{"compound": "Hg3Pb2SeTe4", "space_group": "Imm2, No. 44", "method": "PET-MAD-S 1.6 (machine-learned potential)", "remark": "without LO-TO splitting", "highest zone-center phonon [cm-1]": 166}
{"compound": "Mo2AlKO8", "space_group": "P-3m1, No. 164", "system": "at 1.5 gigapascals", "method": "DFT-PBEsol", "remark": "without LO-TO splitting", "highest zone-center phonon [cm-1]": 1008, "experiment": "Mo2AlKO8 (P-3m1) at ambient pressure: highest zone-centre phonon 1003 cm⁻¹ (powder, 295 K, Raman spectroscopy)"}
{"compound": "AlGa2SbAs2", "space_group": "P3m1, No. 156", "system": "-3% [11-20] uniaxial strain", "method": "DFT-PBE", "remark": "without LO-TO splitting", "highest zone-center phonon [cm-1]": 358}
{"compound": "rock-salt ZrC", "method": "DFT-PBE", "remark": "without LO-TO splitting", "highest zone-center phonon [cm-1]": 418, "experiment": "zone-centre TO phonon 13 THz (zone-centre optical mode, TO and LO not distinguished)"}
{"compound": "TlNi2Li", "space_group": "P6_3/mmc, No. 194", "method": "SevenNet-l3i5 (machine-learned potential)", "remark": "without LO-TO splitting", "highest zone-center phonon [cm-1]": 375}
{"compound": "SnH", "space_group": "P4_2/mmc, No. 131", "method": "DFT-PBEsol", "remark": "without LO-TO splitting", "highest zone-center phonon [cm-1]": 980}
{"compound": "Ga5InAs6", "space_group": "P3m1, No. 156", "method": "DFT-r2SCAN", "remark": "without LO-TO splitting", "highest zone-center phonon [cm-1]": 278}
{"compound": "In3GaPSb3", "space_group": "Pmm2", "system": "+0.75% biaxial strain in the (001) plane", "method": "MACE-MPA-0 (machine-learned potential)", "remark": "without LO-TO splitting", "highest zone-center phonon [cm-1]": 276}
{"compound": "RuCo2Nb", "space_group": "P4/mmm, No. 123", "method": "DFT-PBEsol", "remark": "without LO-TO splitting", "highest zone-center phonon [cm-1]": 241}
{"compound": "SiGe", "space_group": "R-3m", "system": "+1% biaxial strain in the (0001) plane", "method": "Tersoff (force field)", "remark": "without LO-TO splitting", "highest zone-center phonon [cm-1]": 493, "experiment": "Si0.5Ge0.5 (diamond-type random alloy, Fd-3m): highest zone-centre phonon 490 cm⁻¹ (film, 300 K, Raman scattering)"}
{"compound": "AgSe", "space_group": "F-43m, No. 216", "method": "DFT-PBE", "remark": "without LO-TO splitting", "highest zone-center phonon [cm-1]": 147}
{"compound": "CsMgF3", "space_group": "Pm-3m", "method": "r²SCAN+D3(BJ)-ATM", "remark": "without LO-TO splitting", "highest zone-center phonon [cm-1]": 311}
{"compound": "Hg3Mg3As2P", "space_group": "P-6, No. 174", "method": "PET-OMat-S (machine-learned potential)", "remark": "without LO-TO splitting", "highest zone-center phonon [cm-1]": 261}
{"compound": "Ga3ScN4", "space_group": "Pm-3m, No. 221", "method": "GFN1-xTB (tight binding)", "remark": "without LO-TO splitting", "highest zone-center phonon [cm-1]": 417}
{"compound": "Ga3PAs2", "space_group": "Imm2, No. 44", "method": "DFT-PBEsol", "remark": "without LO-TO splitting", "highest zone-center phonon [cm-1]": 354}
{"compound": "Ga2InSb3", "space_group": "Imm2, No. 44", "method": "rev-vdW-DF2", "remark": "without LO-TO splitting", "highest zone-center phonon [cm-1]": 201}